{"compound": "cubic rubidium cadmium bromide (RbCdBr3)", "space_group": "Pm-3m", "method": "PBE+D3(BJ)", "calculated band gap [eV]": 0.78}
{"compound": "In2GaP3", "space_group": "P3m1", "method": "AM05", "calculated band gap [eV]": 0.40}
{"compound": "monoclinic H2CdGeO4", "space_group": "Pm", "method": "revPBE", "calculated band gap [eV]": 1.35}
{"compound": "TiTaGeSi3", "space_group": "C2", "system": "at 3 GPa", "method": "DFT-PBE", "calculated band gap [eV]": 0.00}
{"compound": "Au2AsPO8", "space_group": "C2", "method": "HSEsol", "calculated band gap [eV]": 3.29}
{"compound": "monoclinic Al3In3As2Sb4", "space_group": "Cm", "system": "[001] axis strained uniaxially by +0.75%", "method": "optB88-vdW", "calculated band gap [eV]": 0.00}
{"compound": "hafnium tin selenide (HfSn2Se6)", "system": "ultrathin sheet", "method": "DFT-HSE06", "calculated band gap [eV]": 1.10}
{"compound": "In2SeS", "system": "ultrathin sheet, biaxial in-plane strain ε = -1.2%", "method": "DFT-PBEsol", "calculated band gap [eV]": 1.90}
{"compound": "monoclinic hafnium titanium silicide (HfTi3Si4)", "space_group": "Pm", "system": "[100], [010] shear strain component = +2.25%", "method": "DFT-r2SCAN", "calculated band gap [eV]": 0.00}
{"compound": "Ir2GaPb", "space_group": "P-6m2", "method": "DFT-PBEsol", "calculated band gap [eV]": 0.00}
{"compound": "Sn4S7Se", "space_group": "Pm", "method": "HSE06@PBE", "calculated band gap [eV]": 1.53}
{"compound": "tetragonal iron (Fe)", "space_group": "I4/mmm", "experimental value": "Fe (Im-3m): band gap = 0 eV (a metal, no gap)", "method": "DFT (LDA)", "remark": "doubtful", "calculated band gap [eV]": 0.00}
{"compound": "hexagonal AsNbS4", "space_group": "P-6m2", "method": "r2SCAN+rVV10", "calculated band gap [eV]": 0.00}
{"compound": "CdI2-type hafnium disulphide", "system": "[1-100], [11-20] shear strain component = +3.38%", "experimental value": "unstrained HfS2 (1T octahedral layered, P-3m1): band gap = 1.96 eV", "method": "GW (G0W0@PBE)", "calculated band gap [eV]": 1.74}
{"compound": "orthorhombic cobalt nickel silicide (CoNiSi2)", "space_group": "Pmc21", "system": "(010) plane strained biaxially by +3%, remaining dimensions unchanged", "method": "DFT-PBE", "calculated band gap [eV]": 0.00}
{"compound": "SrLaAlO4", "space_group": "I4mm", "method": "HSE06@PBE", "calculated band gap [eV]": 4.98}
{"compound": "LiGa2", "space_group": "P6/mmm", "method": "WC", "calculated band gap [eV]": 0.00}
{"compound": "tetragonal SnCSi6", "space_group": "P-42m", "method": "DFT (LDA)", "calculated band gap [eV]": 0.00}
{"compound": "hexagonal AlB5P6", "space_group": "P-62m", "method": "DFT (LDA)", "calculated band gap [eV]": 0.00}
{"compound": "hexagonal VWSe2Te2", "space_group": "P-6m2", "system": "ferromagnetically ordered", "method": "DFT (LDA)", "calculated band gap [eV]": 0.00}
{"compound": "CaH2O2", "space_group": "P-3m1", "method": "PBEsol+D3(BJ)", "calculated band gap [eV]": 4.11}
{"compound": "rhombohedral lead aluminum zirconium oxide (PbAl2ZrO6)", "space_group": "R32", "method": "HSE06@PBE", "calculated band gap [eV]": 3.59}
{"compound": "tetragonal zirconium dioxide", "system": "[110] axis strained uniaxially by +3.6%", "experimental value": "unstrained ZrO2 (tetragonal, P42/nmc): band gap = 5.8 eV", "method": "DFT-HSE06", "calculated band gap [eV]": 5.34}
{"compound": "HfTiZr2O8", "space_group": "P-42m", "system": "-1.5% uniaxial strain along [001]", "method": "DFT-HSE06", "calculated band gap [eV]": 5.03}